YSAG (yttrium scandium aluminum garnet) by PBE0 -> computed smallest direct gap 6.89 eV [experiment: band gap 6.0 eV (garnet, 298 K)]
bismuth copper oxyselenide (space group P4/nmm), r2SCAN-optimized structure by GLLB-SC -> computed smallest direct gap 1.62 eV
silver aluminium telluride (space group I-42d) by HSE06, corrected for spin-orbit coupling -> computed smallest direct gap 1.89 eV [experiment: band gap 2.2 eV (chalcopyrite)]
half-Heusler DyNiSb, r2SCAN-optimized structure by r2SCANh (remark: 4f levels left out) -> computed smallest direct gap 1.66 eV
Cs2CdGe3Se8 (space group P2_12_12_1) by r2SCAN+D3 -> computed smallest direct gap 1.90 eV [experiment: band gap 2.49 eV (orthorhombic)]
orthorhombic lead(II) chloride, based on the r²SCAN-rVV10 crystal structure by B3LYP -> computed smallest direct gap 5.36 eV [experiment: band gap 4.88 eV (orthorhombic, 298 K)]
CoBr2 (space group P-3m1) by LAK -> computed smallest direct gap 1.85 eV [experiment: CoBr2 (P-3m1): band gap 3.0 eV (film, 1 layer, scanning tunnelling spectroscopy)]
mullite-type Bi2Ga4O9 by r2SCANh -> computed smallest direct gap 4.23 eV [experiment: band gap 2.75 eV (powder)]
RbH2PO4 (space group I-42d) by B3LYP -> computed smallest direct gap 7.32 eV
antifluorite sodium selenide, based on the r²SCAN-rVV10 crystal structure by B3LYP -> computed smallest direct gap 3.46 eV
aluminium chloride (space group C2/m) by PBE0 -> computed smallest direct gap 7.76 eV
K2Mn(SO4)2·2H2O (space group P-1) by B3LYP -> computed smallest direct gap 6.06 eV
gallium(III) chloride (space group C2/m) by HSE06 -> computed smallest direct gap 5.83 eV
rutile MgF2 (space group P42/mnm), on the r2SCAN structure by DD-r2SCANH -> computed smallest direct gap 13.74 eV [experiment: band gap 12.4 eV (reflectance)]
rhombohedral LN (space group R3c) by HSEsol -> computed smallest direct gap 5.13 eV [experiment: smallest direct gap 4.3 eV (single crystal, 298 K, direct transition)]
α-antimony(III) telluride by B3LYP (remark: it relaxed far from the starting structure) -> computed smallest direct gap 1.54 eV